DFT results

* IrFeMn4 (P4/mmm): r2SCAN meta-GGA volume 13.5 Å³/atom
* LuCaNaF6 (P3): PBE0 volume 12.0 Å³/atom
* V2OsBe (Ama2): r2SCAN meta-GGA volume 12.2 Å³/atom
* InPd3Ba2 (R-3m): r2SCAN meta-GGA volume 23.7 Å³/atom
* PbSrBa (Pnma): HSE06 hybrid DFT volume 42.6 Å³/atom
* Cs2NiI6 (Fm-3m): r²SCAN+rVV10 volume 38.6 Å³/atom
* K3AuO (Pm-3m): DFT (PBE) volume 30.1 Å³/atom; vs experiment: volume 28.78 Å³/atom (diffraction)
* Fe5Pb2Na2O11 (P1): r²SCAN+rVV10 volume 13.4 Å³/atom
* chalcopyrite CdSiAs2 (I-42d): r²SCANh volume 23.8 Å³/atom
* Ra4SrUO8 (C2): r2SCAN meta-GGA volume 20.2 Å³/atom
* ThCeP2 (P4/mmm): DFT (PBE) volume 24.9 Å³/atom
* ZnCa3S3Br2 (P3m1): r2SCAN meta-GGA volume 25.8 Å³/atom